Within DFT-PBEsol, Nb2WTaC4 (#8) is found to have a lowest optical phonon at the zone centre (negative if imaginary) of 116.7 cm⁻¹, an electron-phonon coupling constant λ of 0.758 and an electrons' mean free path at 300 K of 2.337 nm.

Zr2N (Pnnm) was studied in MACE-MPA-0 (machine-learned potential), where its volume equals 16.2 Å³ per atom.

Within hybrid DFT (HSE06), BiPO4 (Cmcm) is found to have a volume of 13.6 Å³ per atom. In experiments on BiPO4 (P21/m), the volume is 13.44 Å³/atom (diffraction).

K2CdSiSe4 (#121) was studied in rSCAN, where its electron effective mass equals 0.24 electron masses.

elemental tantalum (#229) (under +6.75% shear between [110] and [001]) was studied in hybrid DFT (HSE06), where its calculated band gap equals 0.00 eV. In experiments on unstrained Ta (Im-3m), the band gap is 0 eV (a metal, no gap).

copper indium disulfide (#160) was studied in DFT-PBEsol, where its volume equals 20.8 Å³ per atom. In the lab, CuInS2 (I-42d) shows a volume of 21.22 Å³/atom (diffraction).

Ir2CuZn (#99) (+0.75% uniaxial deformation along [100]) was studied in DFT (r2SCAN), where its calculated band gap equals 0.00 eV.

Within DFT (r2SCAN), In3GaAsPSb2 (#8) is found to have a lowest optical phonon at the zone centre (negative if imaginary) of 38.82 cm⁻¹.

Sr2Fe2OSe2F2 (#139) (at 12 GPa) was studied in hybrid DFT (HSE06), where its volume equals 15.3 Å³ per atom.

Pd2CuSn (#139) was studied in DFT (r2SCAN), where its lattice constant a equals 4.069 Å, its lattice constant c equals 7.405 Å, its density equals 10.70 g/cm³, its mean distance to the nearest neighbour equals 2.751 Å, its shortest distance from Pd to its first shell of neighbours equals 2.751 Å and its longest distance from Pd to its first shell of neighbours equals 2.877 Å. Measurements on Pd2CuSn (cabriite, Pmmm) find a density of 11.1 g/cm³.

V3MoW (#63) was studied in DFT-PBEsol, where its bulk modulus equals 238 GPa.

beta-GaSe (P63/mmc) (at 1 GPa) was studied in vdW-DF2, where its volume equals 27.1 Å³ per atom. When GaSe (P63/mmc) at ambient pressure is measured, the volume is 24.24 Å³/atom (diffraction).

Within vdW-DF3-opt1, RbCo2P2 (#139) is found to have a volume of 17.9 Å³ per atom.

ruthenium diselenide (#58) was studied in hybrid DFT (HSE06), where its mean distance to the nearest neighbour equals 2.449 Å, its lattice constant a equals 4.832 Å, its lattice constant b equals 5.941 Å, its lattice constant c equals 3.758 Å and its mean distance from the Se site to its 4 nearest neighbours equals 2.462 Å.

Mg2YSbO6 (#148) was studied in r²SCAN+D3(BJ), where its hole mass (harmonic mean over directions) equals 2.003 m_e.

Within DFT-PBEsol, Sc2InAl2N5 (#166) is found to have a formation energy of -1.28 eV per atom.

RuRhInSn (#216) was studied in optB88-vdW, where its density of states within about 0.2 eV of the Fermi level equals 0.583 states/eV per atom, its mean Fermi velocity equals 3.309 10⁵ m/s, its shear modulus (Hill average) equals 39.58 GPa, its Young's modulus (Hill average) equals 108.8 GPa, its elastic constant C11 equals 189.1 GPa and its elastic constant C12 equals 122.5 GPa.

HfZrMo2 (#225) was studied in SevenNet-0 (machine-learned potential) (remark: without LO-TO splitting), where its highest zone-center phonon equals 136 cm⁻¹.

ScGa3Al4N8 (#156) was studied in DFT-PBEsol, where its bulk modulus equals 187 GPa.

Within MS1, 4H-carborundum (#186) is found to have a calculated smallest direct gap of 3.819 eV. As measured, SiC (cubic, F-43m) has a smallest direct gap of 6.0 eV (300 K).

Within DFT-PBEsol, Sr2CdO3 (Immm) (remark: without LO-TO splitting) is found to have a highest zone-center phonon of 623 cm⁻¹.

Within DFT-PBEsol, D0a TiCu3 (-1.5% uniaxial deformation along [100]) is found to have a volume of 12.3 Å³ per atom.

Pt3Zn (#139) was studied in DFT (LDA), where its density of states within about 0.2 eV of the Fermi level equals 1.103 states/eV per atom and its mean Fermi velocity equals 2.667 10⁵ m/s.

Within PET-MAD-S 1.6 (machine-learned potential), Pd8Zn (#139) is found to have an elastic constant C44 of 68.32 GPa, a Poisson's ratio (Hill average) of 0.387, a longitudinal speed of sound in a polycrystal of 4.396 km/s, a transverse speed of sound in a polycrystal of 1.890 km/s and an elastic Debye temperature of 259.8 K.

SrSn4SeS4 (Imm2) was studied in DFT-PBEsol, where its highest zone-centre vibration of the computed cell equals 234.7 cm⁻¹.

Within DFT (r2SCAN), NaTiSe2 (#119) is found to have a volume of 24.6 Å³ per atom.

Within vdW-DF-cx, Mg3In (#194) (with the lattice vectors of Ti3In) is found to have a calculated band gap of 0.00 eV. As measured, unstrained Mg3In (AuCu3 type, Pm-3m) has a band gap of 0 eV (a metal, no gap).

Within MACE-MPA-0 (machine-learned potential), Re2CoAl3 (#123) is found to have a lowest optical phonon at the zone centre (negative if imaginary) of 78.73 cm⁻¹.

Within hybrid DFT (HSE06), Nb6CN2 (P312) is found to have a bulk modulus of 281 GPa.

CaMn2P2 (P-3m1) was studied in r²SCAN+SOC, where its calculated band gap equals 0.00 eV.

AuIn2 (#140) was studied in hybrid DFT (HSE06), where its formation energy equals -0.18 eV per atom. In the lab, AuIn2 (Fm-3m) shows a formation enthalpy of -18 kcal/mol (298.15 K).

Cd2In2O5 (#160) was studied in DFT (LDA) (remark: doubtful: it includes the strain energy of another functional's geometry), where its formation energy equals -1.56 eV per atom.